## TaNb2W4Mo (space group R-3m)
GAM results
energy of formation: -0.03 eV per atom

## calcium hydride (CaH2) (space group Fm-3m, cubic), (001)-plane biaxial strain: +1%
BLYP+D3 results
volume: 13.4 Å³ per atom
observed: unstrained CaH2 (Pnma): volume 12.25 Å³/atom (150 K, diffraction)

## NiPt4Ag3 (space group P3m1, trigonal)
MS-B86bl results
density of states within about 0.2 eV of the Fermi level: 0.792 states/eV per atom
spin polarisation near the Fermi level: 0.16 %

## cubic Laves phase uranium dialuminide, uniaxially strained by +3% along [001]
TM results
density of states within about 0.2 eV of the Fermi level: 1.665 states/eV per atom
spin polarisation near the Fermi level: 45.92 %
largest spin moment on one atom: 2.318 μB
energy relative to the unstrained cell: 9.772 meV/atom
uniaxial stress, positive in tension: 5.508 GPa